{"formula": "Co2 Fe1 Pd1", "sg": "#11", "xc": "MACE-MPA-0 (machine-learned potential)", "mean atomic volume [Å³ per atom]": 12.5}
{"formula": "C1 Ge2 Si1", "sg": "#115", "case": "(001) biaxial strain, ε = +1%", "xc": "revPBE+D3(BJ)", "mean atomic volume [Å³ per atom]": 16.4}
{"formula": "cubic perovskite PbSnO3", "sg": "Pm-3m", "xc": "r2SCAN", "mean atomic volume [Å³ per atom]": 13.6, "lab value": "PbSnO3 (Fd-3m): volume = 15.39 Å³/atom (diffraction)"}
{"formula": "Co3 Fe4 Ni1", "sg": "#123", "xc": "PBE", "mean atomic volume [Å³ per atom]": 11.5}
{"formula": "BeCd2HgSe4", "sg": "Pmm2", "xc": "MACE-MPA-0+D3(BJ) (machine-learned potential)", "mean atomic volume [Å³ per atom]": 25.3}
{"formula": "ordered W0.75Mo0.25O3", "sg": "#25", "case": "uniaxially strained by +0.8% along [010]", "xc": "PBE", "mean atomic volume [Å³ per atom]": 14.4}
{"formula": "Ca2 O4 Sn1", "sg": "#55", "xc": "rigid-ion Morse (force field)", "mean atomic volume [Å³ per atom]": 13.2, "lab value": "volume = 13.02 Å³/atom (diffraction)"}
{"formula": "Al1 In2 N2 P1", "sg": "#6", "xc": "PET-OMat-S (machine-learned potential)", "mean atomic volume [Å³ per atom]": 16.9}
{"formula": "Cu1 P2 Si1", "sg": "#122", "case": "(001) biaxial strain, ε = +1.2%", "xc": "PET-OMat-S (machine-learned potential)", "mean atomic volume [Å³ per atom]": 18.2}
{"formula": "S1 Sb2 Te2", "sg": "#160", "xc": "MACE-MPA-0+D3(BJ) (machine-learned potential)", "mean atomic volume [Å³ per atom]": 28.4}
{"formula": "B20 RuSi", "xc": "PBEsol", "mean atomic volume [Å³ per atom]": 12.9}
{"formula": "CaCdF4", "sg": "P4/mmm", "case": "-0.8% biaxial strain in the (100) plane", "xc": "PBE", "mean atomic volume [Å³ per atom]": 13.7}
{"formula": "ordered In0.125Ga0.625Al0.25N", "sg": "#119", "case": "(001) biaxial strain, ε = -0.5%", "xc": "MACE-MPA-0+D3(BJ) (machine-learned potential)", "mean atomic volume [Å³ per atom]": 11.6}
{"formula": "ordered MoGe0.5Si1.5", "sg": "#38", "xc": "PBEsol", "mean atomic volume [Å³ per atom]": 13.7}
{"formula": "TaNbRu6", "sg": "P4/mmm", "case": "+1.5% biaxial strain in the (100) plane", "xc": "PET-OMat-S (machine-learned potential)", "mean atomic volume [Å³ per atom]": 15.0}
{"formula": "As4 Cl4 P2 Pb3", "sg": "#156", "case": "4 GPa", "xc": "rev-vdW-DF2", "mean atomic volume [Å³ per atom]": 23.5}
{"formula": "KTaO3", "sg": "Pm-3m", "case": "-1% biaxial strain in the (001) plane", "xc": "PBE", "mean atomic volume [Å³ per atom]": 12.9, "lab value": "unstrained KTaO3 (Pm-3m): volume = 12.69 Å³/atom (298 K, diffraction)"}
{"formula": "O8 Ti3 V1", "sg": "#65", "xc": "MACE-MPA-0 (machine-learned potential)", "mean atomic volume [Å³ per atom]": 10.6}
{"formula": "P1 Y1", "sg": "#225", "xc": "optB86b-vdW", "mean atomic volume [Å³ per atom]": 22.4, "lab value": "volume = 22.69 Å³/atom (diffraction)"}
{"formula": "C1 Cd3 Te1", "sg": "#47", "xc": "MACE-MPA-0 (machine-learned potential)", "remark": "doubtful: it relaxed to a cell whose proportions differ from the given one's by over 8%", "mean atomic volume [Å³ per atom]": 23.1}
{"formula": "Pt2SSeTe2", "sg": "Pm", "xc": "rev-vdW-DF2", "mean atomic volume [Å³ per atom]": 21.9}
{"formula": "ordered Si0.5Sn0.5", "sg": "#51", "xc": "PBEsol", "mean atomic volume [Å³ per atom]": 26.7}
{"formula": "Al2 O6 Sn1 Sr1", "sg": "#44", "case": "3 GPa", "xc": "rigid-ion Morse (force field)", "mean atomic volume [Å³ per atom]": 10.4}
{"formula": "Ag2 Pb1 Sn1 Te4", "sg": "#82", "case": "(001) biaxial strain, ε = -0.8%", "xc": "PET-OMAD-S (machine-learned potential)", "mean atomic volume [Å³ per atom]": 35.6}